First-principles data

GaB<sub>7</sub>In<sub>4</sub>P<sub>8</sub>As<sub>4</sub> in Fmm2
functional: PET-OMat-S (machine-learned potential)
volume: 17.3 Å³ per atom

In<sub>2</sub>SeS in P6<sub>3</sub>mc
functional: r2SCAN+D3(BJ)-ATM+SOC
volume: 28.1 Å³ per atom

Ag3Sn in P63/mmc
functional: DFT (PBEsol)
volume: 18.2 Å³ per atom
observed: Ag3Sn (Pmmn): volume 18.49 Å³/atom (diffraction)

GaAlAgLiS<sub>4</sub> in I-4
functional: r2SCAN meta-GGA
volume: 20.7 Å³ per atom

CuPdSc<sub>2</sub> in P4/mmm
functional: r2SCAN meta-GGA
volume: 17.4 Å³ per atom

Ni<sub>2</sub>CaP<sub>4</sub> in Fddd
functional: r2SCAN+rVV10
volume: 16.0 Å³ per atom

In<sub>2</sub>NiLu in Cmcm
functional: DFT (PBEsol)
volume: 19.4 Å³ per atom

Sb<sub>2</sub>Te<sub>2</sub>Se in Cm
functional: rev-vdW-DF2
volume: 31.0 Å³ per atom
observed: Sb2Te2Se (R-3m): volume 30.32 Å³/atom (302 K, diffraction)